Computed values

HSE06@PBE run on AgCl6Li5 (P-3m1, no. 164) finished: theoretical band-gap energy = 4.98 eV
MACE-MPA-0 (machine-learned potential) run on CdCuO3Zn (P4mm, no. 99) (remark: doubtful: it includes the strain energy of another functional's geometry) finished: ΔHf = -0.79 eV per atom
DFT (PBE) run on perovskite CdCsF3 finished: volume per atom = 18.9 Å³/atom
SevenNet-0+D3(BJ) (machine-learned potential) run on LiScS2 (P3m1) finished: volume per atom = 20.4 Å³/atom
DFT (PBEsol) run on O6RuSr2Ti (P4/mmm, no. 123), +2.4% equibiaxial strain in (100) (remark: doubtful) finished: volume per atom = 12.2 Å³/atom
MACE-MPA-0+D3(BJ) (machine-learned potential) run on Al3N4Y (Cmmm, no. 65), +3% equibiaxial strain in (001) finished: strain energy per atom = 27.42 meV per atom, avg. in-plane stress (+ = tension) = 14.00 GPa
PET-OMat-S (machine-learned potential) run on CdCu (Pm-3m, no. 221), +1.5% equibiaxial strain in (001) finished: lowest Γ-point phonon frequency excluding acoustic modes (imaginary reported as negative) = 147.7 cm⁻¹
r2SCAN meta-GGA run on CsCl-type MgPd finished: volume per atom = 15.7 Å³/atom [experiment: volume 15.19 Å³/atom (diffraction)]